Q: What does DFT (LDA) give for PtSi in P4/nmm, no. 129?
A: The atomic volume is 14.1 Å³/atom.
Measurements on PtSi (Pnma) find a volume of 14.95 Å³/atom (diffraction).

Q: What does MACE-MPA-0 (machine-learned potential) give for EuFeCoP2 in I-4m2?
A: The lowest optical phonon frequency at Γ (imaginary shown as negative) is 125.0 1/cm.

Task: estimate the MACE-MPA-0 (machine-learned potential) result for W6AlGe in Pm-3, no. 200.
Answer: ΔHf 0.03 eV atom⁻¹

Q: What does PET-MAD-S 1.6 (machine-learned potential) give for CuPSe in Pnma, no. 62?
A: The atomic volume is 19.4 Å³/atom.

Q: What does HISS give for CuAu-ordered CuInS2 (-0.5% biaxial strain parallel to (001))?
A: The calculated bandgap is 1.84 eV.
Measurements on unstrained CuInS2 (chalcopyrite, I-42d) find a band gap of 1.54 eV.

Q: What does hybrid DFT (HSE06) give for V6NiPt in Pm-3, no. 200?
A: The electronic DOS in a window of about ±0.2 eV centered on the Fermi energy is 0.900 states/eV per atom, the arithmetic mean of the Voigt and Reuss shear moduli is 114.9 GPa, the Hill-averaged Young's modulus is 296.7 GPa, the elastic stiffness constant C11 is 446.2 GPa, the elastic stiffness constant C12 is 131.6 GPa and the elastic stiffness constant C44 is 92.93 GPa.

Q: What does DFT (r2SCAN) give for NiAs-type AuSn (-0.5% [11-20] uniaxial strain) (remark: doubtful: the k-mesh, or the interpolation on it, may be too coarse; without LO-TO splitting)?
A: The highest-frequency Γ mode without LO–TO splitting is 155 1/cm.

Task: estimate the PET-OMat-S (machine-learned potential) result for Cd4S2SeTe in C2/m, no. 12.
Answer: lowest optical phonon frequency at Γ (imaginary shown as negative) -39.44 1/cm